C10H4O2S4 (P-1): calculated and measured properties

Volume. Calculations give 12.74 Å³/atom with rVV10, 12.71 Å³/atom with r2SCAN+D3(BJ), 13.39 Å³/atom with HSE06+D3 and 12.58 Å³/atom with r2SCAN+rVV10. In the lab it is 12.97 Å³/atom (173 K, diffraction).